{"compound": "BaInGeH", "space_group": "P3m1", "method": "PBEsol+SOC", "computed electronic band gap [eV]": 0.17}
{"compound": "elpasolite Cs₂KCuF₆", "method": "hybrid DFT (HSE06)", "computed electronic band gap [eV]": 4.19}
{"compound": "LaRu₂SiAs", "space_group": "I4mm, tetragonal", "system": "(001)-plane biaxial strain: +1%", "method": "WC", "computed electronic band gap [eV]": 0.00}
{"compound": "MgCdSeTe", "space_group": "R3m, rhombohedral", "system": "at p = 3 GPa", "method": "r²SCANh", "computed electronic band gap [eV]": 2.13}
{"compound": "Sc3SiC", "space_group": "Pm-3m", "method": "GW (G0W0@PBE)", "computed electronic band gap [eV]": 0.00}
{"compound": "MgZn3O4", "space_group": "R-3m", "experimental value": "Mg0.25Zn0.75O (alloy, wurtzite, P63mc): band gap 3.8 eV (film, 300 K, optical absorption)", "method": "DFT-PBEsol", "computed electronic band gap [eV]": 1.51}
{"compound": "delafossite silver aluminate", "space_group": "R3̄m, rhombohedral", "system": "-2.25% strain along the [11̄00] axis, no transverse cell relaxation", "experimental value": "unstrained AgAlO2 (R-3m): optical gap 3.6 eV (powder, diffuse reflectance)", "method": "SOGGA11-X", "computed electronic band gap [eV]": 4.93}
{"compound": "Ba₄Cu₂AsP", "space_group": "P2/m, monoclinic", "method": "HISS", "computed electronic band gap [eV]": 1.32}
{"compound": "NiAs-type scandium monotelluride", "system": "[11̄00] axis strained uniaxially by -1%", "method": "hybrid DFT (HSE06)", "computed electronic band gap [eV]": 0.00}
{"compound": "BaAu₂Si₂", "space_group": "Fmmm, orthorhombic", "method": "TM", "computed electronic band gap [eV]": 0.00}
{"compound": "Pt6AuMn", "space_group": "Fm-3m", "method": "HISS", "remark": "not the ground state", "computed electronic band gap [eV]": 0.00}
{"compound": "In₂GaAlP₄", "space_group": "P4̄m2, tetragonal", "experimental value": "Al0.25Ga0.25In0.5P (alloy, F-43m): band gap 2.25 eV (disordered alloy, at direct-indirect crossover composition)", "method": "BEEF-vdW", "computed electronic band gap [eV]": 1.17}